LuTaO4 (space group P-4m2)
functional: PW91
computed minimum direct band gap: 2.810 eV

Mg7O8Zn (space group Cmmm)
functional: HSE06@PBE
computed minimum direct band gap: 6.233 eV

YScIn2N4 (space group P2/m)
functional: revPBE
computed minimum direct band gap: 2.275 eV

rhombohedral GaLaO3
functional: LDA
computed minimum direct band gap: 3.721 eV
measured: GaLaO3 (Pnma): band gap = 4.4 eV

GeS, isolated sheet, +1.2% biaxial strain in its plane
functional: WC
computed minimum direct band gap: 1.479 eV

Ge4SeSnTe4 (space group Cm)
functional: LDA
computed minimum direct band gap: 0.341 eV

Sb4Se3Te3, isolated sheet, +0.75% uniaxial strain along a shortest lattice vector
functional: HSE06@PBE
computed minimum direct band gap: 1.247 eV

ZrPtGe (space group F-43m)
functional: HSEsol
computed minimum direct band gap: 2.464 eV

BeSeTeZn (space group P3m1), -0.75% biaxial strain in the (0001) plane
functional: PBE0@PBE
computed minimum direct band gap: 2.819 eV

In2WO6 (space group P42/mnm), +2% biaxial strain in the (001) plane
functional: HSE06+D3(BJ)-ATM
computed minimum direct band gap: 2.942 eV

GeN4Si2 (space group P2_1/m), +2% uniaxial strain along [010]
functional: PBE
computed minimum direct band gap: 3.742 eV

HgMgS2 (space group R3m), -2.4% uniaxial strain along [11-20], other dimensions held
functional: LDA
computed minimum direct band gap: 0.685 eV

Al3As2O12Sb (space group C2)
functional: PBE0@PBE
computed minimum direct band gap: 5.832 eV

cubic Cs3Sb (space group Fm-3m)
functional: PBE
computed minimum direct band gap: 0.967 eV
measured: Cs3Sb (alloy, Fd-3m): band gap = 1.6 eV (300 K)

CaO6Sn2Sr (space group P4/mmm), on the lattice of SrCaTi2O6
functional: LDA
computed minimum direct band gap: 2.630 eV

Ba2HfO12Sc4Zr (space group Pm)
functional: BLYP
computed minimum direct band gap: 3.706 eV

Ge2N8Si2SnZr (space group Pm)
functional: PBE
computed minimum direct band gap: 1.850 eV

antifluorite Na2O
functional: optB88-vdW
computed minimum direct band gap: 2.033 eV

AsCl6Cs2Cu (space group Fm-3m), on the lattice of Cs2CuAsBr6
functional: HSE06
computed minimum direct band gap: 2.776 eV

Lu2MgS4 (space group I-42d)
functional: mBJ
computed minimum direct band gap: 3.395 eV

W3MoS4Se4 (space group Pm), -0.75% uniaxial strain along [010]
functional: PBE+D3(BJ)
computed minimum direct band gap: 1.170 eV

AlGa4In3P8 (space group R3m)
functional: HSE06
computed minimum direct band gap: 1.961 eV

AlGaHfMoO8 (space group Cm), +2.4% biaxial strain in the (010) plane
functional: PBEsol
computed minimum direct band gap: 1.918 eV

hexagonal YAlO3 (space group P63/mmc), -1.6% uniaxial strain along [1-100]
functional: PBEsol
computed minimum direct band gap: 3.967 eV